Calculated properties

| Compound | Space group | Case | Method | Remark | Result | observed |
|---|---|---|---|---|---|---|
| rock-salt BaSe | Fm-3m | - | DFT-PBEsol | - | volume 35.2 Å³ per atom | volume = 35.94 Å³/atom (diffraction) |
| InGaBN3 | Imm2 | - | DFT (r2SCAN) | - | calculated band gap 1.41 eV | - |
| perovskite-type Rh$_3$YB | Pm$\bar{3}$m | - | DFT-PBEsol | - | density of states within about 0.2 eV of the Fermi level 0.684 states/eV per atom; shear modulus (Hill average) 97.04 GPa; Young's modulus (Hill average) 251.1 GPa; elastic constant C11 384.3 GPa; elastic constant C12 112.2 GPa; elastic constant C44 77.19 GPa | - |
| RbLiO | P4/nmm | - | PET-OMAD-S (machine-learned potential) | doubtful: it relaxed to a cell whose proportions differ from the given one's by over 8% | elastic constant C11 67.38 GPa; elastic constant C12 1.51 GPa; elastic constant C13 -0.23 GPa; elastic constant C33 -0.43 GPa; elastic constant C44 0.05 GPa | - |
| cubic Li$_3$Sb | - | +0.8% uniaxial strain along [110] | GW (G0W0@PBEsol) | - | calculated band gap 1.24 eV | unstrained Li3Sb (β, Fm-3m): band gap = 1.25 eV |
| cubic IrNb$_3$ | Pm$\bar{3}$n | - | DFT-PBEsol | - | bulk modulus 241 GPa | - |
| hexagonal MoNb$_3$N$_4$ | P$\bar{6}$m2 | - | AM05 | - | density of states within about 0.2 eV of the Fermi level 0.272 states/eV per atom | - |
| trigonal AlIn$_2$P$_3$ | P$\bar{3}$m1 | - | DFT-PBEsol | - | lowest optical phonon at the zone centre (negative if imaginary) 84.73 cm⁻¹ | - |
| cubic Laves phase LuAl2 | Fd-3m | - | DFT-PBEsol | - | density of states within about 0.2 eV of the Fermi level 0.589 states/eV per atom; Drude plasma energy (mean over directions) 4.142 eV; resistivity times mean free path, ρλ (mean over directions) 14.10 10⁻¹⁶ Ω m² | - |
| tetragonal HgBeS$_2$ | P$\bar{4}$m2 | - | DFT (r2SCAN) | doubtful: it includes the strain energy of another functional's geometry | formation energy -0.62 eV per atom | - |
| C15 Cu$_2$Mg | - | - | DFT-PBEsol | - | formation energy -0.14 eV per atom | formation enthalpy = -38.09 kJ/mol, or -0.1316 eV/atom (calorimetry) |
| tetragonal HfTi$_2$C$_2$N | I4mm | - | PET-OMat-S (machine-learned potential) | - | elastic constant C44 164.4 GPa; Poisson's ratio (Hill average) 0.210; longitudinal speed of sound in a polycrystal 7.744 km/s; transverse speed of sound in a polycrystal 4.693 km/s; elastic Debye temperature 697.0 K | - |
| wurtzite InN | P6$_3$mc | -3% biaxial strain in the (0001) plane | DFT-PBEsol | - | bulk modulus 159 GPa | InN (wurtzite, P63mc): bulk modulus = 125.5 GPa (fitted with unusually high pressure derivative 12.7, angle-dispersive X-ray diffraction) |
| tetragonal ordered Ge$_{0.25}$Si$_{0.75}$ | P$\bar{4}$m2 | - | DFT-PBEsol | - | lattice constant a 3.888 Å; lattice constant c 5.494 Å; density 3.136 g/cm³; mean distance to the nearest neighbour 2.372 Å; shortest distance from Si to its first shell of neighbours 2.363 Å; longest distance from Si to its first shell of neighbours 2.398 Å | - |
| B4 MgS | - | - | DFT (LDA) | - | calculated band gap 3.35 eV | - |
| hexagonal ScTaS$_2$ | P$\bar{6}$m2 | - | PET-OMat-S (machine-learned potential) | - | volume 20.1 Å³ per atom | - |
| tetragonal Nb$_3$CN$_2$ | I4/mmm | - | PET-OMat-S (machine-learned potential) | - | bulk modulus 274 GPa | - |
| hexagonal AlHf$_3$B$_8$ | P6/mmm | - | PET-OMAD-S (machine-learned potential) | - | elastic constant C44 169.6 GPa; highest zone-centre vibration of the computed cell 851.9 cm⁻¹; energy of mixing from HfB2 and AlB2 in the P6/mmm structure 25.13 meV/atom; Poisson's ratio (Hill average) 0.190; longitudinal speed of sound in a polycrystal 7.009 km/s; transverse speed of sound in a polycrystal 4.338 km/s | - |
| body-centered cubic Nb | - | -0.75% biaxial strain in the (001) plane | optB86b-vdW | - | resistivity times mean free path, ρλ (in the basal plane) 3.807 10⁻¹⁶ Ω m²; resistivity times mean free path, ρλ (along c) 3.841 10⁻¹⁶ Ω m² | - |
| tetragonal In$_2$Ni | I4/mcm | - | DFT-PBEsol | - | formation energy -0.15 eV per atom | - |
| Cs2GeH6 | Fm-3m | - | DFT (r2SCAN) | - | hole mass (harmonic mean over directions) 1.561 m_e | - |
| beta-PbF$_2$ | - | - | PET-OMAD-S (machine-learned potential) | - | shear modulus (Hill average) 19.09 GPa; Young's modulus (Hill average) 52.34 GPa; elastic constant C11 95.65 GPa; elastic constant C12 53.62 GPa; elastic constant C44 17.90 GPa; Poisson's ratio (Hill average) 0.371 | shear modulus = 22.43 GPa (fluorite, single crystal, 298 K, Hill average of single-crystal constants, resonance), Young's modulus = 60.6 GPa (β), C11 = 88.8 GPa (cubic, single crystal, 300 K), C12 = 47.2 GPa (fluorite, single crystal), C44 = 24.54 GPa (cubic, single crystal, 300 K), Poisson's ratio = 0.333 (fluorite, single crystal, 300 K, Hill average of single-crystal constants, ultrasonic pulse) |
| TiSiO4 | I-4 | on the lattice of GeSiO4 | DFT-PBEsol | - | calculated smallest direct gap 4.633 eV | - |
| alpha-LiAlO2 | R-3m | -4.5% uniaxial strain along [0001] | rigid-ion Morse (force field) | - | lowest optical phonon at the zone centre (negative if imaginary) 341.7 cm⁻¹ | - |